Calculated properties

Q: What does a search for hops corrected in HSE06 (with a learned potential, which alone relaxed some or all structures) give for Ga2ZrO5 (Cmcm, orthorhombic) (remark: here with no correction for the supercell's size)?
A: The HSE06 diffusion barrier for interstitial copper along the most favourable path is 0.691 eV.

Task: estimate the a hydrogen-like model (on r²SCAN+rVV10's band mass) result for a Li_i center in Bi4As2S3 (P-3m1, trigonal) (remark: a hydrogen-like estimate).
Answer: donor ionisation energy (EC − ED) 0.00 eV and deepest defect level measured from the nearest band edge 0.00 eV

Task: estimate the r²SCAN+rVV10 result for SrSiF6 (Fm-3m).
Answer: magnetic moment 0.00 μ_B/atom

Task: estimate the r²SCAN result for a (11-20)-oriented surface of PdPtBi2 (P-3m1, trigonal).
Answer: non-dissociative H2S adsorption energy with the r2SCAN functional -0.33 eV

Q: What does r²SCAN give for FeIr3 (I4/mmm)?
A: The magnetic moment is 1.13 μ_B/atom.

Task: estimate the HSE06 with spin-orbit coupling where it matters, over all directions result for Sr2PdO3 (Immm, orthorhombic).
Answer: effective mass of electrons 0.51 m₀

Q: What does the study of a defect (r²SCAN, against HSE06's band edges) give for a Ti_Sn center in Be2Sn2AsP3 (C2, monoclinic)?
A: The E_f(defect) at EF = (EV + EC)/2 for the most favorable chemical potentials is 1.64 eV and the E_form (lowest-energy defect site, midgap EF, growth conditions favouring the defect) is 1.64 eV.

Task: estimate the HSE result for Hg2Cd2ZnTe5 (I-4m2).
Answer: magnetic moment 0.00 μ_B/atom

Task: estimate the r²SCAN result for orthorhombic AgGaS2.
Answer: magnetic moment 0.00 μ_B/atom

Task: estimate the r²SCAN+rVV10 result for LiI·H2O (Pmma).
Answer: E_f -1.24 eV/atom
Experimentally, LiH2IO (Pm-3m) has a formation enthalpy of -590.5 kJ/mol (powder, 298.15 K, National Bureau of Standards evaluation of thermochemical measurements).

Q: What does r²SCAN give for a (10-12)-oriented surface of TiMoN2 (P6_3/mmc, hexagonal)?
A: The surface energy is 2.31 J m⁻².

Task: estimate the r²SCANh result for Be16Ge15BiAs32 (P-4, tetragonal).
Answer: V/N 19.9 Å^3/atom

Q: What does r²SCAN give for Nb2PdIn (Pmma)?
A: The crystal elongation from the Wulff construction is 1.03, the equilibrium crystal shape (ECS) flatness is 1.51, the largest {hkl} Wulff area fraction is 34 %, the mean surface energy of the equilibrium morphology is 1.515 J m⁻², the formation energy ΔEf for a 5 nm crystallite is -0.096 eV/atom and the sphericity of the Wulff shape is 0.91.

Task: estimate the HSEsol result for InAl2N3 (Cmc21).
Answer: calculated lowest direct bandgap 3.61 eV, calculated band gap with SOC 3.61 eV, ρ 5.02 g cm⁻³ and energy relative to competing phases 5 meV atom⁻¹

Q: What does r²SCAN give for KCaI3 (Cmcm, orthorhombic)?
A: The E_f is -1.81 eV/atom.

Task: estimate the r²SCAN+rVV10, against HSE06's band edges result for a Ni_i center in β-SnS (Cmcm, orthorhombic).
Answer: donor ionisation energy (EC − ED) 0.39 eV and deepest defect level measured from the nearest band edge 0.18 eV

Q: What does r²SCAN+rVV10 give for a neutral Vac_Se center in BaLa3Se4 (P6_3/mmc, hexagonal)?
A: The total magnetic moment change ΔM upon vacancy formation is 0.00 Bohr magnetons.

Task: estimate the r²SCANh result for Ba8Ca8La8Bi7AsO48 (C2/m, monoclinic).
Answer: calculated band gap with SOC 3.73 eV, ρ 6.67 g cm⁻³ and energy relative to competing phases 25 meV atom⁻¹

Q: What does HSE06+D3 give for GeSb2Se4 (R3m, rhombohedral)?
A: The E_f is -0.24 eV/atom.

Task: estimate the HSE result for MgAlBO4 (Pnma, orthorhombic).
Answer: calculated energy band gap 8.25 eV

Task: estimate the RPBE result for NbMoB (Cmcm, orthorhombic) (remark: +2.87 eV and +1.42 eV on other faces).
Answer: DFT-RPBE ΔΔE_ads(C − O) 2.968 eV

Q: What does r²SCAN0 give for SrMgZr7O16 (P1, triclinic)?
A: The V/N is 12.4 Å^3/atom.

Task: estimate the r²SCAN+rVV10 result for a (010)-oriented surface of Ag2CdGeS4 (Pmn2_1, orthorhombic).
Answer: ionization potential 5.72 eV

Task: estimate the the study of a defect (r²SCAN, against HSE06's band edges) result for a Pb_Al center in Sr2Al2O5 (Ima2, orthorhombic).
Answer: E_f(defect) at EF = (EV + EC)/2 for the most favorable chemical potentials 0.41 eV

Q: What does r²SCAN+rVV10 give for BiPdTe (P2_13, cubic)?
A: The V/N is 24.9 Å^3/atom.

Task: estimate the the study of adsorption in HSE06+D4 (starting from r²SCAN's structures) result for the (110) surface of AgAlTe2 (I-42d).
Answer: HSE06-D4 adsorption energy of CO -0.60 eV

Task: estimate the r²SCAN result for BaIrO3 (C2/c, monoclinic).
Answer: calculated energy band gap 0.00 eV
Measurements on BaIrO3 (9R, C2/m) find an optical gap of 0.15 eV (single crystal, approximate, gap opening below the 180 K magnetic transition).

Q: What does r²SCAN give for KAlSb4 (Pnma, orthorhombic)?
A: The V/N is 33.8 Å^3/atom.

Task: estimate the r²SCAN+rVV10 result for a (201)-oriented surface of Hf2In (I4/mcm, tetragonal).
Answer: surface energy 1.88 J m⁻²

Task: estimate the r²SCAN+D4 result for VSCl (C2/m, monoclinic).
Answer: E_f -1.45 eV/atom

Q: What does r²SCAN, with faces that a learned potential relaxed and DFT didn't give for Y5W2O12 (C2/m, monoclinic)?
A: The formation energy of a 5 nm nanoparticle from MLIP-relaxed slabs (no DFT relaxation) is -3.219 eV/atom.

Task: estimate the r²SCAN0 result for Zr15TiO32 (P1).
Answer: magnetic moment 0.00 μ_B/atom